Calculations on AlInO3 (space group R3m) (-1% biaxial strain in the (0001) plane) with PBEsol yield a V/N of 10.8 A^3/atom.

With PET-OMAD-S (machine-learned potential), we obtain for BN (space group F-43m) a B0 of 364 GPa. When it is measured, the bulk modulus is 369 GPa (cubic).

Calculations on NbVCN (space group Pmm2) (on the lattice of TaNbCN) with TPSS yield a DOS near EF (about ±0.2 eV) of 0.816 states/eV per atom and an average electron speed at the Fermi level of 2.347 10⁵ m/s.

Calculations on CsCl-type AlRu (+1.6% uniaxial strain along [110]) with SevenNet-l3i5 (machine-learned potential) yield a V/N of 13.6 A^3/atom. Measurements on unstrained AlRu (Pm-3m) find a volume of 13.39 Å³/atom (diffraction).

With PET-OMAD-S (machine-learned potential), we obtain for InNi2Sc (space group Fm-3m) a V/N of 14.8 A^3/atom.

Calculations on AlTa (space group P4/mmm) with PBEsol yield a mass density of 10.54 g/cm3, a mean nearest-neighbor separation of 2.802 angstrom, a lattice parameter a of 2.802 angstrom, a length of lattice vector c of 4.175 angstrom and an avg. NN distance at the Ta site (12 neighbors) of 2.853 angstrom.

Calculations on GaN with PBE yield a calculated energy band gap of 1.69 eV. Experiment gives GaN (P63mc) a band gap of 3.36 eV (bulk).

With PBEsol on HSE06 bands with spin–orbit coupling, we obtain for antifluorite K2S (at 6 GPa) an electron mobility averaged over all directions at room temperature of 87.02 cm²/Vs.

With PBEsol, we obtain for Zn2MgTe3 (space group P3m1) a hole effective mass (harmonic mean over directions) of 0.227 m_e, a shear modulus (VRH average) of 18.25 GPa, a VRH Young's modulus of 48.21 GPa, a single-crystal elastic constant C11 of 73.50 GPa and a single-crystal elastic constant C12 of 31.49 GPa.

With PET-MAD-S 1.6 (machine-learned potential), we obtain for delta′-NbN (space group P63/mmc) (+2% biaxial strain in the (0001) plane, other dimensions held) (remark: without LO-TO splitting) a highest Γ-point phonon frequency of 652 cm⁻¹.

With PBEsol, we obtain for hexagonal OsB2 a single-crystal elastic constant C33 of 920.8 GPa, a single-crystal elastic constant C44 of 224.6 GPa, an isotropic Poisson ratio (VRH) of 0.264, an isotropic aggregate VP of 6.798 km/s, a polycrystalline transverse sound velocity of 3.852 km/s and a Debye temperature from elastic constants of 613.4 K. As measured, OsB2 (Pmmn) has a Debye temperature of 550 K.

With PBEsol, we obtain for YScAl2N4 (space group R-3m) a hole effective mass (harmonic mean over directions) of 0.450 m_e, a shear modulus (VRH average) of 127.9 GPa, a VRH Young's modulus of 319.9 GPa, a single-crystal elastic constant C11 of 403.1 GPa and a single-crystal elastic constant C12 of 133.6 GPa.

With PBEsol, we obtain for LuAuGe (space group P63mc) (at 4 GPa) a volumetric strain of -3.417 %.

With PBE, we obtain for chalcopyrite SnZnAs2 a shear modulus (VRH average) of 30.58 GPa, a VRH Young's modulus of 77.16 GPa, a single-crystal elastic constant C11 of 80.63 GPa, a single-crystal elastic constant C12 of 40.43 GPa, a single-crystal elastic constant C13 of 40.15 GPa and a single-crystal elastic constant C33 of 82.78 GPa. Experimentally, SnZnAs2 (I-42d) has a Young's modulus of 97.7 GPa.

With PBEsol, we obtain for antifluorite Na2S a B0 of 29 GPa. Experimentally, Na2S (Fm-3m) has a bulk modulus of 49.4 GPa (antifluorite, isothermal, literature value used as model input).

Calculations on MgNaAs (space group P4/nmm) with HSE06@PBE yield a calculated minimum vertical band gap of 1.745 eV.

With PBE0@PBE, we obtain for C (space group Fd-3m) (at 4 GPa) a calculated energy band gap of 5.95 eV. As measured, C (diamond, Fd-3m) at ambient pressure has a band gap of 5.4 eV (300 K).

With PBEsol, we obtain for B6P (space group R-3m) (+1.2% biaxial strain in the (0001) plane) a strain component in the direction normal to (0001) of -0.450 %.

Calculations on TaBeSi (space group P63/mmc) (on the lattice of BeHfSi) with PBEsol yield a mean nearest-neighbor separation of 2.339 angstrom and an avg. NN distance at the Ta site (12 neighbors) of 2.762 angstrom.

Calculations on t-ZrO2 (+3% biaxial strain in the (001) plane) with PBEsol (remark: without LO-TO splitting) yield a highest Γ-point phonon frequency of 622 cm⁻¹. Experimentally, unstrained ZrO2 (tetragonal, P42/nmc) has a highest zone-centre phonon of 648 cm⁻¹ (powder, Raman spectroscopy).

With PET-OMat-S (machine-learned potential), we obtain for TiSi2C3 (space group P3m1) (+0.75% biaxial strain in the (0001) plane) a V/N of 11.6 A^3/atom.

With PBEsol, we obtain for PbSnSe2 (space group R-3m) (remark: without LO-TO splitting) a highest Γ-point phonon frequency of 142 cm⁻¹.

Calculations on rock-salt CaS (space group Fm-3m) (at 3 GPa) with PBE yield an average electron effective mass of 0.41 m_e.

Calculations on Al2ScN3 (space group I-4m2) with PBEsol yield a static relative permittivity of 10.3.